hybrid DFT (HSE06) run on cubic BaSnO3 (space group Pm-3m), neutral Cu interstitial, 40-atom cell finished: calculated largest spacing between adjacent energy levels near the Fermi level = 1.517 eV, calculated HOMO-LUMO gap = 0.000 eV [measured: undoped BaSnO3 (perovskite, Pm-3m): band gap 3.2 eV]
DFT-PBEsol run on monoclinic Ba4Te2PS7 (space group Cm, no. 8), middle impurity pair finished: calculated largest spacing between adjacent energy levels near the Fermi level = 1.177 eV, calculated HOMO-LUMO gap = 1.177 eV
DFT-PBEsol run on orthorhombic ordered W0.5Mo0.5SSe (space group Pmm2, no. 25), I_{S} center (next to 1 Mo and 2 W), substitution level 1/8 finished: calculated largest spacing between adjacent energy levels near the Fermi level = 0.468 eV, calculated HOMO-LUMO gap = 0.000 eV [measured: W0.5Mo0.5SSe (alloy, P63/mmc): optical gap 1.74 eV (nanostructure, UV-Vis absorbance)]
hybrid DFT (HSE06) run on tetragonal Bi2LuO4I (space group P4/mmm, no. 123) finished: calculated largest spacing between adjacent energy levels near the Fermi level = 2.236 eV, calculated HOMO-LUMO gap = 2.236 eV
r²SCAN-L run on monoclinic Al4GaNAs4 (space group Cm, no. 8), Be_{Al} center (site 1 of 4), dopant: Be, 3.57% finished: calculated largest spacing between adjacent energy levels near the Fermi level = 0.693 eV, calculated HOMO-LUMO gap = 0.000 eV
hybrid DFT (HSE06) run on tetragonal AgZn2InS4 (silver zinc indium sulfide) (space group I-42m, no. 121), Hg_{Zn} center, substitution level 1/10 finished: calculated largest spacing between adjacent energy levels near the Fermi level = 2.032 eV, calculated HOMO-LUMO gap = 2.032 eV [measured: undoped Ag0.5In0.5ZnS2 (alloy): optical gap 1.95 eV (solid solution of ZnS and AgInS2)]
DD-r²SCANH run on hexagonal CaP (calcium phosphide) (space group P-62m, no. 189), As_{P} center (site 2 of 2), substitution level 1/36 finished: calculated largest spacing between adjacent energy levels near the Fermi level = 1.293 eV, calculated HOMO-LUMO gap = 1.293 eV
HISS run on orthorhombic Sc5InN6 (scandium indium nitride) (space group Pmmm, no. 47), N_{i} (q = 0) center, supercell of 48 atoms finished: calculated largest spacing between adjacent energy levels near the Fermi level = 1.799 eV, calculated HOMO-LUMO gap = 1.799 eV, net spin magnetisation per cell = 1 μB, highest spin magnetic moment among all atomic sites = 0.217 μB
DFT-PBEsol run on trigonal CaCd2P2 (calcium cadmium phosphide) (space group P-3m1, no. 164) finished: calculated largest spacing between adjacent energy levels near the Fermi level = 0.889 eV, calculated HOMO-LUMO gap = 0.889 eV [measured: band gap 1.58 eV (powder, photoluminescence)]
LC-ωPBE run on monoclinic ordered Mg0.25Zn0.75O (space group Cc, no. 9), Cu_{Zn} center (site 3 of 3), substitution level 1/12 (remark: doubtful) finished: calculated largest spacing between adjacent energy levels near the Fermi level = 8.045 eV [measured: Mg0.25Zn0.75O (alloy, wurtzite, P63mc): band gap 3.8 eV (film, 300 K, optical absorption)]
hybrid DFT (HSE06) run on LN-type SnZnO3, Pd_{Sn} center, substitution level 1/8 finished: calculated largest spacing between adjacent energy levels near the Fermi level = 3.433 eV, calculated HOMO-LUMO gap = 3.433 eV [measured: undoped SnZnO3 (R3c): band gap 3.4 eV]
hybrid DFT (HSE06) run on monoclinic Hg3Cd4S5Se2 (space group Cm, no. 8), As_{S} center (site 4 of 5), substitution level 1/15 finished: calculated largest spacing between adjacent energy levels near the Fermi level = 0.671 eV, calculated HOMO-LUMO gap = 0.000 eV
r²SCAN+D3(BJ)-ATM run on scheelite-type MoSrO4 (space group I41/a, no. 88), Ta_{Mo} center, substitution level 1/4 (remark: doubtful: the cell may not be fully relaxed) finished: calculated largest spacing between adjacent energy levels near the Fermi level = 3.869 eV, calculated HOMO-LUMO gap = 0.000 eV
B1WC run on rhombohedral CdZn2S3 (cadmium zinc sulfide) (space group R3m, no. 160), Sb_{Zn} center (site 1 of 2), substitution level 1/8 finished: calculated largest spacing between adjacent energy levels near the Fermi level = 0.630 eV, calculated HOMO-LUMO gap = 0.477 eV, net spin magnetisation per cell = 0.999 μB, highest spin magnetic moment among all atomic sites = 0.466 μB
DD-PBE0 run on LaZrNO2 (space group Pnma), neutral O vacancy, 40-atom cell finished: calculated largest spacing between adjacent energy levels near the Fermi level = 1.484 eV, calculated HOMO-LUMO gap = 0.874 eV [measured: undoped LaZrNO2 (Pnma): band gap 2.8 eV]
r²SCAN+SOC run on triclinic Ga4In2P3As3 (space group P1, no. 1) finished: calculated largest spacing between adjacent energy levels near the Fermi level = 0.581 eV, calculated HOMO-LUMO gap = 0.581 eV